Simulation summary

Compound, Space group, Case, Theory, Remark, Result, lab value
1T-HfS2, P-3m1, "+2% uniaxial strain along [1-100], other dimensions held", r2SCAN+D3(BJ)-ATM, -, "lowest optical phonon frequency at Γ (imaginary shown as negative) 149.7 1/cm; direction-averaged optical dielectric constant 7.200; n_avg (long-wavelength limit, mean over directions) 2.683", "unstrained HfS2 (P-3m1): electronic permittivity 6.2 (in the basal plane), refractive index 2.49"
CoPd, P-6m2, -1.5% uniaxial strain along [0001], MACE-MPA-0 (machine-learned potential), -, lowest optical phonon frequency at Γ (imaginary shown as negative) 132.1 1/cm, -
YSc4N5, I4/m, +2% biaxial strain in the (110) plane, PET-MAD-S 1.6 (machine-learned potential), -, lowest optical phonon frequency at Γ (imaginary shown as negative) 188.4 1/cm, -
PbCd2F6, I4/mmm, -, PET-MAD-S 1.6 (machine-learned potential), -, lowest optical phonon frequency at Γ (imaginary shown as negative) 59.59 1/cm, -
ordered Ge0.75Si0.25, P63mc, -, GGA-PBE, -, lowest optical phonon frequency at Γ (imaginary shown as negative) 51.47 1/cm, -
epsilon-InSe, -, -3% biaxial strain in the (0001) plane, PBE+D3(BJ), -, lowest optical phonon frequency at Γ (imaginary shown as negative) 18.75 1/cm, -
ordered Ga0.5Al0.5P, P3m1, -, PET-OMAD-S (machine-learned potential), -, lowest optical phonon frequency at Γ (imaginary shown as negative) 82.15 1/cm, -
CdHgZn2Te4, I-4, -, Stillinger-Weber (force field), -, lowest optical phonon frequency at Γ (imaginary shown as negative) 68.68 1/cm, -
CuInB2C2, P-3m1, -, PET-OMat-S (machine-learned potential), -, lowest optical phonon frequency at Γ (imaginary shown as negative) -97.10 1/cm, -
CsInSn2O6, P4/mmm, -, SevenNet-l3i5 (machine-learned potential), -, lowest optical phonon frequency at Γ (imaginary shown as negative) -159.5 1/cm, -
Na4Cl3Br, I4/mmm, +1.5% biaxial strain in the (100) plane, GGA-PBE, -, "lowest optical phonon frequency at Γ (imaginary shown as negative) 70.29 1/cm; direction-averaged optical dielectric constant 2.550; n_avg (long-wavelength limit, mean over directions) 1.597", -
Mg2PdIn, F-43m, -, MACE-MPA-0 (machine-learned potential), -, lowest optical phonon frequency at Γ (imaginary shown as negative) 81.19 1/cm, -
ScPb2SbS6, Fm-3m, -, PET-MAD-S 1.6 (machine-learned potential), -, lowest optical phonon frequency at Γ (imaginary shown as negative) -173.5 1/cm, -
NbPF, P-6m2, -, PBE+D3(BJ), -, lowest optical phonon frequency at Γ (imaginary shown as negative) 20.42 1/cm, -
wurtzite MgO, P63mc, +1% biaxial strain in the (10-10) plane, PET-OMAD-S (machine-learned potential), -, lowest optical phonon frequency at Γ (imaginary shown as negative) 178.2 1/cm, -
BaInBO3F2, P-62c, -, PBE+D3(BJ), doubtful, lowest optical phonon frequency at Γ (imaginary shown as negative) 72.27 1/cm, -